First-principles data

Zr2Ni2InSb (space group I-42d) was studied in HSE06, where its calculated energy band gap equals 0.57 eV. Within HSE06, triclinic Mo<sub>2</sub>RuSe<sub>4</sub> (space group P-1, #2) is found to have a calculated energy band gap of 0.91 eV. Measurements on Mo2RuSe4 (Chevrel phase, R-3) find a band gap of 1.3 eV. Within r²SCAN, cubic AuCa<sub>4</sub> (space group Pm-3m, #221) is found to have a calculated energy band gap of 0.00 eV. Within HSE06, LaCu2ScO2Se2 (space group P4mm) is found to have a calculated energy band gap of 1.85 eV. triclinic Ca<sub>8</sub>Fe<sub>5</sub>O<sub>24</sub>W<sub>3</sub> (space group P-1, #2) was studied in r2SCAN+U, where its calculated energy band gap equals 0.00 eV. triclinic gallium iron oxide (space group P1, #1) was studied in HSE06, where its calculated energy band gap equals 3.57 eV. In experiments on FeGaO3 (Pna21), the band gap is 2.3 eV (approximate value). orthorhombic CuNaSe<sub>3</sub>Zr (space group Pnma, #62) was studied in HSE06, where its calculated energy band gap equals 1.04 eV. Measurements on it find a band gap of 1.0 eV (powder, diffuse reflectance). Within HSE06, tetragonal LaMoN<sub>3</sub> (space group P4mm, #99) is found to have a calculated energy band gap of 0.00 eV. Within HSE06, cubic AlAuHf (space group F-43m, #216) is found to have a calculated energy band gap of 0.94 eV. Within r2SCAN+rVV10, monoclinic C<sub>48</sub>H<sub>26</sub>S<sub>2</sub> (space group C2, #5) is found to have a calculated energy band gap of 2.14 eV. GdTlSe2 (space group R-3m) was studied in HSE06, where its calculated energy band gap equals 1.77 eV. Within HSE06, Tl2Au2P2Se6 (space group C2/m) is found to have a calculated energy band gap of 1.61 eV. tetragonal Pt<sub>5</sub>SiZr (space group P4/mmm, #123) was studied in HSE06, where its calculated energy band gap equals 0.00 eV. Within GW (G0W0@r2SCAN), BiAlO3 (space group R3m) is found to have a calculated energy band gap of 4.26 eV. rhombohedral Fr<sub>3</sub>I<sub>8</sub>Mn<sub>2</sub> (space group R-3m, #166) was studied in HSE06, where its calculated energy band gap equals 0.00 eV. Within r²SCAN, orthorhombic Al<sub>2</sub>AuSc (space group Cmcm, #63) is found to have a calculated energy band gap of 0.00 eV.